Simulation summary

Ta<sub>3</sub>Mo (space group P4/mmm) was studied in CHGNet 0.3.0 (machine-learned potential), where its bulk modulus equals 194 GPa. Within MACE-MPA-0 (machine-learned potential), HfMoWC<sub>2</sub> (space group R3m) is found to have a bulk modulus of 269 GPa. BaGaSiH (space group P3m1) was studied in PET-OMAD-S (machine-learned potential), where its bulk modulus equals 49 GPa. Zn2STe (space group P-4m2) (+3% biaxial strain in the (001) plane) was studied in GGA-PBEsol, where its bulk modulus equals 56 GPa. In the lab, CuGaTe2 (I-42d) shows a bulk modulus of 44 GPa (chalcopyrite). chalcopyrite copper gallium ditelluride was studied in GGA-PBEsol, where its bulk modulus equals 56 GPa. Within GGA-PBEsol, B19 WIr is found to have a bulk modulus of 367 GPa. Within GGA-PBEsol, AlB2P2As (space group I-4m2) is found to have a bulk modulus of 124 GPa. NbRuRhAl (space group P4mm) was studied in PET-OMat-S (machine-learned potential), where its bulk modulus equals 205 GPa. Within GGA-PBEsol, magnesium germanium nitride (space group R-3m) (-1.5% equibiaxial strain in (0001)) is found to have a bulk modulus of 222 GPa. Within GGA-PBEsol, diberyllium carbide (space group Fm-3m) (uniaxially strained by +0.8% along [111]) is found to have a bulk modulus of 203 GPa. Ba2MoWO8 (space group I-4) was studied in GGA-PBEsol, where its bulk modulus equals 63 GPa. NaLi<sub>2</sub>Rh<sub>3</sub>O<sub>6</sub> (space group C2/m) was studied in GGA-PBEsol, where its bulk modulus equals 129 GPa. lanthanum triiodide (space group P6<sub>3</sub>/m) was studied in GGA-PBEsol, where its bulk modulus equals 25 GPa. As measured, unstrained SiC (3C, F-43m) has a bulk modulus of 218 GPa (XRD). 3C-SiC (space group F-43m) (+2% uniaxial strain along [110]) was studied in GGA-PBEsol, where its bulk modulus equals 210 GPa. MoW<sub>2</sub> (space group I4/mmm) (in the unit cell of NbW<sub>2</sub>) was studied in GGA-PBEsol, where its bulk modulus equals 263 GPa. In experiments on LiCl (NaCl type, Fm-3m) at ambient pressure, the bulk modulus is 31.5 GPa. B1 lithium chloride (P = 2.5 GPa) was studied in GGA-PBEsol, where its bulk modulus equals 46 GPa. Within rigid-ion Morse (force field), Mg<sub>2</sub>TiSiO<sub>6</sub> (space group R3) is found to have a bulk modulus of 177 GPa. Within PET-OMat-S (machine-learned potential), ditantalum boride (space group P-3m1) is found to have a bulk modulus of 207 GPa. Within GGA-PBEsol, NbV<sub>2</sub>B<sub>6</sub> (space group R-3m) is found to have a bulk modulus of 297 GPa. CuAu-ordered InGaP<sub>2</sub> (space group P-4m2) was studied in GGA-PBEsol, where its bulk modulus equals 74 GPa. Experiment gives CaSe (Fm-3m) at ambient pressure a bulk modulus of 51 GPa. NaCl-type calcium monoselenide (P = 1 GPa) was studied in GGA-PBEsol, where its bulk modulus equals 56 GPa. In the lab, TaC (Fm-3m) at ambient pressure shows a bulk modulus of 344 GPa (room-temperature experiment of Brown et al. 1966). Within GGA-PBEsol, rock salt tantalum monocarbide (P = 2 GPa) is found to have a bulk modulus of 356 GPa. Measurements on ZrC (Fm-3m) find a bulk modulus of 226 GPa (initial value from lattice parameter compression, shock-based marker pressure scale, high-pressure X-ray diffraction). rock-salt ZrC (space group Fm-3m) was studied in GGA-PBEsol, where its bulk modulus equals 237 GPa. In experiments on CsH (Fm-3m), the bulk modulus is 8 GPa (powder, high-pressure X-ray diffraction). rock-salt CsH (space group Fm-3m) was studied in GGA-PBEsol, where its bulk modulus equals 10 GPa.